We ran r²SCAN on CeO₄₀Sn₄TcTi₁₄ (P1, No. 1) and found that its V/N is 11.1 Å³ per atom.

When RbGa3F8 (P-1) is calculated with r2SCAN+rVV10, the V/N is 16.7 Å³ per atom.

We ran r²SCAN on Ge₂Ir₂Lu (P4/nmm, No. 129) and found that its V/N is 17.4 Å³ per atom.

When AsBe₂Ge₂P₃ (Pc, No. 7) is calculated with r²SCAN, the V/N is 18.0 Å³ per atom.

When Ba24Co7O36(CO4) (P-4m2) is calculated with r2SCAN+U, the V/N is 17.0 Å³ per atom.

When Zn3TeO6 (R-3) is calculated with r²SCAN, the V/N is 11.2 Å³ per atom. When Zn3TeO6 (C2/c) is measured, the volume is 11.32 Å³/atom (293 K, diffraction).

When Mo₂S₁₂Se₂W (P312, No. 149) is calculated with HSE06+D3, the V/N is 23.1 Å³ per atom.

We ran r²SCAN on Be₃Ru (P6₃/mmc, No. 194) and found that its V/N is 9.3 Å³ per atom.

When Ga₂Lu₃O₁₈ScSr₉ (P3̄c1, No. 165) is calculated with r²SCAN, the V/N is 14.2 Å³ per atom.

When Bi₁₁CmO₁₂(SO₃)₆ (P1, No. 1) is calculated with r²SCAN, the V/N is 14.1 Å³ per atom.

When InSe (Pnnm) is calculated with r2SCAN+rVV10, the V/N is 26.5 Å³ per atom.

When Cd₆ClHS₇Zn (Pmn2₁, No. 31) is calculated with r2SCAN+rVV10, the V/N is 23.4 Å³ per atom.

When BaFeGe₃Mn₄ (P4/mmm, No. 123) is calculated with r²SCAN, the V/N is 18.7 Å³ per atom.

When Na6O(SeO4)2 (Fm-3m) is calculated with r²SCAN, the V/N is 14.2 Å³ per atom.

We ran r²SCAN on Ge₄Ir₃Na₄Ru (P4̄m2, No. 115) and found that its V/N is 19.6 Å³ per atom.

When B₈Ba₂₄InO₂₄Sb₇ (P3̄m1, No. 164) is calculated with r²SCAN, the V/N is 25.0 Å³ per atom.